{"formula": "orthorhombic TaInO2S2", "sg": "Cmmm", "xc": "SevenNet-l3i5 (machine-learned potential)", "bulk modulus [GPa]": 101}
{"formula": "tetragonal Co3IrRu", "sg": "I4mm", "xc": "MACE-MPA-0 (machine-learned potential)", "lowest optical phonon at the zone centre (negative if imaginary) [cm⁻¹]": 105.6}
{"formula": "orthorhombic AlB2N2P(100)", "sg": "Imm2", "case": "t_film = 8.0 Å", "xc": "r²SCAN", "remark": "doubtful: it includes the strain energy of another functional's geometry", "surface energy [J/m²]": 0.43}
{"formula": "rhombohedral Zn2MgO3", "sg": "R3", "lab value": "Zn2MgO3 (alloy, P63mc): band gap = 3.99 eV (film, optical transmission)", "xc": "GGA-PBEsol", "calculated widest gap near the Fermi level [eV]": 1.424, "calculated gap between filled and empty levels [eV]": 1.424}
{"formula": "monoclinic NbTaP4", "sg": "Cm", "xc": "PET-OMat-S (machine-learned potential)", "volume [Å³ per atom]": 16.2}
{"formula": "rock-salt SnP", "sg": "Fm-3m", "xc": "GGA-PBE", "remark": "doubtful", "density of states within about 0.4 eV of the Fermi level [states/eV per atom]": 0.321}
{"formula": "monoclinic BiSbS3", "sg": "Cm", "case": "two-dimensional crystal, 2-layer", "xc": "vdW-DF-cx", "remark": "doubtful", "ionization potential [eV]": 5.81}
{"formula": "rhombohedral Al4As3Sb", "sg": "R3m", "case": "carbon at the arsenic position (site 2 of 3), sublattice concentration 1/12", "xc": "MACE-MPA-0 (machine-learned potential)", "substitution energy [eV]": 2.10}